Simulation summary

r2SCAN run on WMo3 (space group Fm-3m) finished: shear modulus = 136 GPa, Young's modulus = 352 GPa
PBEsol run on rhombohedral Li2Ta2Mo3Si2N10 (space group R3m) finished: volume = 10.1 Å³/atom
HSE06 run on monoclinic yttrium phosphate (space group P2_1/c) finished: theoretical band gap = 7.62 eV; vs experiment: YPO4 (I41/amd): optical gap = 8.55 eV (powder, 7 K, exciton peak in VUV luminescence excitation spectrum)
r2SCAN run on hexagonal ScAl3C3 (space group P6_3/mmc), temperature: 300, doping: 20 finished: conductivity mass with 10²⁰ electrons per cm³ at 300 K = 0.40 mₑ, complexity factor with 10²⁰ electrons per cm³ at 300 K = 4.6, peak power factor with electrons at 300 K for 10 fs = 12.4 μW/(cm K²), peak power factor with electrons at 300 K for 10 fs along the best axis = 15.6 μW/(cm K²), ratio of the best axis's peak power factor with electrons at 300 K to the worst axis's at that doping = 2.6, conductivity mass with 10²⁰ holes per cm³ at 300 K = 0.42 mₑ
r2SCAN run on TiRu2Al5Si (space group C2) finished: energy of formation = -0.55 eV/atom
r2SCAN run on (100)-oriented cubic Mg4As2Se surface (space group Fd-3m) finished: surface energy = 0.70 J/m2
a search for surface states (r²SCAN+rVV10) run on monoclinic AgZnInTe3 (space group Cm) (remark: may differ on a face or cut of like energy; a narrow gap among heavy atoms, without spin-orbit coupling) finished: theoretical reach of empty surface states into the gap = 0.00 eV, theoretical reach of filled surface states into the gap = 0.00 eV, theoretical part of the gap that surface states fill = 0.00 eV
r2SCAN run on YV3O6 (space group C2/m) finished: net moment = 0.00 μB/atom
PBEsol run on tetragonal Li2Pd2Al (space group I4/mmm) finished: shear modulus = 36 GPa, Young's modulus = 86 GPa
r²SCAN+rVV10 run on orthorhombic NaMg2GaTe4 (space group Pnma) finished: volume = 33.4 Å³/atom
r2SCAN run on orthorhombic Cs2SmYS4 (space group Pmma) (remark: 4f moments left out) finished: net moment = 0.00 μB/atom
r2SCAN run on (100)-oriented orthorhombic Mg5Ag9 surface (space group Pmma) finished: work function = 4.21 eV
r²SCAN+rVV10 run on CsAlWSi2N5 (space group P3) finished: net moment = 0.00 μB/atom
r²SCAN+rVV10 run on tetragonal Li2MgSe2 (space group P4_2/nmc) finished: shear modulus = 22 GPa, Young's modulus = 56 GPa
HSE06 run on trigonal La4Ir2O9 (space group P321) finished: volume = 14.2 Å³/atom
r2SCAN run on Ba2SrB2N4 (space group Fd-3m) finished: energy of formation = -1.24 eV/atom
HSE06 with spin-orbit coupling run on CaMg4Se5 (space group I4/m) finished: theoretical band gap = 2.83 eV
r2SCAN run on TaW3B4 (space group Pm), (001) surface finished: surface energy = 2.89 J/m2
r2SCAN run on tetragonal YRu2Al2B (space group P4/mmm) finished: net moment = 0.00 μB/atom
r2SCAN run on hexagonal Zr7PtB8N2 (space group P-6m2) finished: bulk modulus = 232 GPa
r2SCAN run on (111)-oriented L12-ordered Mn3Ir surface (remark: on (111), with the saddle 0.02 eV below the gas) finished: barrier to splitting gaseous H2O in r2SCAN = 0.00 eV
learned potential, on a structure that it relaxed and DFT didn't run on (0001)-oriented trigonal MgNi8Pt19Ag6Au2 surface (space group P-3m1), slab: large finished: adsorption energy of O by a learned potential, on a structure that it relaxed and DFT didn't = 2.68 eV, adsorption energy of OOH by a learned potential, on a structure that it relaxed and DFT didn't = 4.54 eV, adsorption energy of O less that of OOH by a learned potential, on a structure that it relaxed and DFT didn't = -1.87 eV
r2SCAN run on Sc3Zr4Pd4 (space group I4/mmm) finished: volume = 19.7 Å³/atom
r2SCAN run on trigonal TlGeSbO6 (space group P312) finished: net moment = 0.00 μB/atom